HSE06@PBE run on β-cristobalite silicon(IV) oxide [I-42d] finished: calculated E_g^dir = 7.630 eV [expt.: SiO2 (P42/mnm): optical gap 8.75 eV (single crystal, 290 K, optical absorption threshold)]
GGA-PBEsol run on double perovskite Ba2MgWO6 [Fm-3m], at 5 GPa finished: calculated E_g^dir = 2.990 eV
HSE06 run on B20 ruthenium monosilicide (remark: doubtful: the step to a band edge, which was taken from another method's bands, may not hold here) finished: calculated E_g^dir = 0.748 eV [expt.: band gap 0.26 eV (electrical transport)]
PBE0@PBE run on GaAlN2 [R-3m], on the lattice of InAlN2 finished: calculated E_g^dir = 3.402 eV
PW91 run on KYS2 [R-3m], +1.5% biaxial strain in the (0001) plane, other dimensions held finished: calculated E_g^dir = 3.051 eV
HSE06@PBE run on BaMg2Sb2 [P-3m1], +1.6% biaxial strain in the (0001) plane finished: calculated E_g^dir = 1.901 eV
PBE0 run on Ge5Si [P3m1] finished: calculated E_g^dir = 1.730 eV
GGA-PBE run on CaAl2Si2-type BaMg2As2 finished: calculated E_g^dir = 1.569 eV
PW91 run on AlBN2 [P-4m2], +2% biaxial strain in the (110) plane finished: calculated E_g^dir = 3.112 eV
HSE06@PBE run on wurtzite GaN [P63mc], -3% biaxial strain in the (0001) plane, other dimensions held finished: calculated E_g^dir = 3.541 eV [expt.: unstrained GaN (2H, P63mc): band gap 3.5 eV (2 K, gap at Gamma)]
GGA-PBE run on hexagonal diamond elemental silicon [P6_3/mmc], +3% biaxial strain in the (0001) plane finished: calculated E_g^dir = 0.462 eV [expt.: unstrained Si (phase not stated): smallest direct gap 3.4 eV (4 K)]
HSE06@PBE run on Ga2AlSb3 [P3m1] finished: calculated E_g^dir = 0.900 eV
GW (G₀W₀@PBE) run on LiYTe2 [R-3m] finished: calculated E_g^dir = 3.029 eV
HSE06@PBE run on MgMoN2 [P6_3/mmc], at 16 GPa finished: calculated E_g^dir = 2.344 eV
GW (G₀W₀@PBE) run on B1 caesium fluoride finished: calculated E_g^dir = 8.556 eV
HSE06@PBE run on zinc-blende ZnS [F-43m], at 7.5 GPa finished: calculated E_g^dir = 3.838 eV [expt.: ZnS (sphalerite, F-43m) at ambient pressure: band gap 3.54 eV (298 K)]